compound & symmetry & system & method & cell volume per atom [Å³/atom] & expt. \\
\hline
Hf3TaCN3 & Pmm2 & - & PBEsol & 11.3 & - \\
Bi$_{2}$Se$_{2}$Te & R3m, No. 160 & - & PBEsol+D3(BJ) & 28.1 & Bi2Se2Te (R-3m): volume 29.43 Å³/atom (diffraction) \\
CaNi$_{4}$GeP$_{2}$ & P4/mmm, No. 123 & - & AM05 & 13.5 & - \\
NaSrInF6 & P312 & at 7.5 GPa & optB88-vdW & 14.3 & - \\